At the RS-DDH level, trigonal Mg4GeSiO8 (space group P3m1, No. 156) (fixed Mg4SnSiO8 cell) shows a theoretical band gap of 7.2 eV. Experimentally, AlN (P63mc) has a volume of 10.43 Å³/atom (diffraction). According to PBEsol, wurtzite AlN (space group P63mc) has a volume of 10 Å³ per atom.